SrRuSi3 (I4mm)
functional: DFT (r2SCAN)
plasma frequency ω_p: 4.38 eV
rms band velocity at the Fermi level: 5.76 ×10⁵ m/s
λ × ρ_0: 15.4 ×10⁻¹⁶ Ω m²
smallest intraband plasma frequency: 3.87 eV
max. plasma freq.: 4.61 eV
best-axis ρλ: 13.8 ×10⁻¹⁶ Ω m²

Y2ScAlN (P4/mmm)
functional: DFT (r2SCAN)
reflectance at 450 nm: 52 %
reflectance at 550 nm: 55 %
reflectance at 633 nm: 53 %
reflectance at 650 nm: 51 %

C10H12N2O11S2U (P-1)
functional: r2SCAN+rVV10
electron occupation of the 2p subshell per nitrogen atom: 3.5
band center ε_2p − E_VBM of occupied N states: -6.31 eV
electron occupation of the 1s subshell per hydrogen atom: 0.6
band center ε_1s − E_VBM of occupied H states: -6.03 eV
electron occupation of the 6d subshell per uranium atom: 1.7
band center ε_6d − E_VBM of occupied U states: -3.75 eV

intermetallic ZrCu5 (P6/mmm)
functional: DFT (r2SCAN)
plasma frequency ω_p: 4.66 eV
rms band velocity at the Fermi level: 3.45 ×10⁵ m/s
λ × ρ_0: 8.64 ×10⁻¹⁶ Ω m²
smallest intraband plasma frequency: 4.31 eV
max. plasma freq.: 5.27 eV
best-axis ρλ: 7.01 ×10⁻¹⁶ Ω m²

SnBi3Sb4 (tin bismuth antimonide) (Amm2)
functional: r2SCAN+rVV10
V/N: 32.0 Å³/atom

intermetallic Sr3Cu4Ga4 (Immm)
functional: DFT (r2SCAN)
absorptive part of the interband relative permittivity at 3 eV: 4.6
absorptive part of the interband relative permittivity at 5 eV: 4.5

rock-salt YSb (Fm-3m)
functional: r2SCAN+rVV10
ΔE_f: -1.41 eV/atom
experiment: formation enthalpy -249.3 kJ/mol (powder, high-temperature direct synthesis calorimetry)

K3BiCl6 (potassium bismuth chloride) (P21/c)
functional: r2SCAN+rVV10
electron effective mass along the b axis: 1.7 m₀
m_e* along a: 3.8 m₀
effective electron mass along c*: 7.4 m₀

VICl (C2/m)
functional: hybrid DFT (HSE06)
computed band gap: 3.74 eV

intermetallic RhPd3Pt2 (P4/mmm)
functional: DFT (r2SCAN)
elastic stiffness C11: 351 GPa
elastic stiffness C12: 131 GPa
elastic stiffness C13: 173 GPa
elastic stiffness C33: 262 GPa
elastic stiffness C44: 90.0 GPa
elastic stiffness C66: 43.0 GPa

intermetallic Pd6CuIn5 (Immm)
functional: DFT (r2SCAN)
spectral width of the indefinite-permittivity range: 0.00 eV
avg. Im ε_inter for λ from 800 to 2500 nm: 12

Sc3ZnC (scandium zinc carbide) (Imma)
functional: DFT (r2SCAN)
average Bader volume of Sc: 12.2 Å³
average Bader volume of Zn: 34.7 Å³
average Bader volume of C: 18.3 Å³

HgCdS2 (I-42d)
functional: r2SCAN+rVV10 shifted to the HSE06 gap
computed onset–gap separation (E_onset − E_gap): 0.02 eV
direct-transition absorption onset at α = 10 × 10⁴ cm⁻¹: 2.49 eV
coefficient of direct absorption for 589 nm light: 7.7 per μm
ideal PCE at 0.5 μm absorber thickness (direct transitions only): 32.1 %

K4PaPu3O12 (potassium protactinium plutonium oxide) (I4/mmm)
functional: DFT (r2SCAN)
density-of-states mass of conduction electrons: 3.1 m₀
effective density of states in the conduction band at 300 K: 1.4e+20 per cm³
energy offset of the next same-spin conduction band: 0.00 eV
absolute energy difference between the majority- and minority-spin conduction band edges: 0.66 eV
effective mass of a hole (m*_h): 49 m₀
density of states effective mass of holes: 22 m₀

intermetallic HfZr (Pmma)
functional: DFT (r2SCAN)
avg. Im ε_inter for λ from 800 to 2500 nm: 37

Ca2Ni6As5 (calcium nickel arsenide) (I4/mmm)
functional: DFT (r2SCAN)
absorptive part of the interband relative permittivity at 3 eV: 8.0
absorptive part of the interband relative permittivity at 5 eV: 6.8

Rb2ZrO3 (rubidium zirconium oxide) (Cmcm)
functional: DFT (r2SCAN)
ΔE_f: -2.67 eV/atom

Nb2CrRh (P4/mmm)
functional: DFT (r2SCAN)
principal component of the electric field gradient at the niobium site: 0.01 ×10²¹ V/m²
principal component of the electric field gradient at the chromium site: 2.42 ×10²¹ V/m²
EFG asymmetry parameter η at the Cr site: 0.00
unsigned quadrupole coupling constant (QCC) of Cr: 8.78 MHz
maximum chromium nuclear quadrupole resonance (NQR) frequency: 4.39 MHz
principal component of the electric field gradient at the rhodium site: -6.67 ×10²¹ V/m²

intermetallic Co2Pd3 (R-3m)
functional: DFT (r2SCAN)
remark: metallic, and in good metals electrons carry most of the heat
Pugh ratio (K/G): 2.56
compressional wave velocity: 4.98 km s⁻¹
transverse acoustic velocity: 2.52 km s⁻¹
average sound speed v_avg: 2.83 km s⁻¹
Debye temperature (Θ_D): 354 K
κ_L,min: 0.98 W m-1 K-1

Fr2PCl5 (I4mm)
functional: r2SCAN+SOC
valence-band spin splitting: 0.00 meV
CB spin splitting: 0.00 meV

MgPtAu2 (P4/mmm)
functional: DFT (r2SCAN)
N(E_F) with SOC: 0.17 per eV per atom

La3As2P (Immm)
functional: r2SCAN+rVV10
shear modulus μ: 46.0 GPa
elastic modulus: 114 GPa
Poisson's ratio (μ): 0.24
theoretical density: 5.73 g/cm3
bulk modulus under hydrostatic loading: 73.8 GPa
universal anisotropy factor A_U: 0.72

BaCa3S4 (barium calcium sulfide) (P4/mmm)
functional: r2SCAN+rVV10
principal component of the electric field gradient at the barium site: 7.50 ×10²¹ V/m²
EFG asymmetry parameter η at the Ba site: 0.00
unsigned quadrupole coupling constant (QCC) of Ba: 42.8 MHz
maximum barium nuclear quadrupole resonance (NQR) frequency: 21.4 MHz

intermetallic Sc4NbRh5 (P4/mmm)
functional: DFT (r2SCAN)
V/N: 16.4 Å³/atom